{"compound": "ScYN2", "space_group": "C2/m, monoclinic", "system": "+0.8% [100] uniaxial strain", "method": "SevenNet-0 (machine-learned potential)", "volume [Å³/atom]": 13}
{"compound": "MnP-type NiSi", "space_group": "Pnma", "system": "-1.6% biaxial strain in the (001) plane", "method": "DFT (PBEsol)", "volume [Å³/atom]": 12, "experimental value": "unstrained NiSi (Pnma): volume = 12.09 Å³/atom (diffraction)"}
{"compound": "SiO2", "space_group": "I41/amd, tetragonal", "method": "revPBE", "volume [Å³/atom]": 9, "experimental value": "SiO2 (P3221): volume = 12.58 Å³/atom (298 K, diffraction)"}
{"compound": "ordered Sc0.75Al0.25N", "space_group": "Pm-3m, cubic", "method": "DFT (PBE)", "volume [Å³/atom]": 11}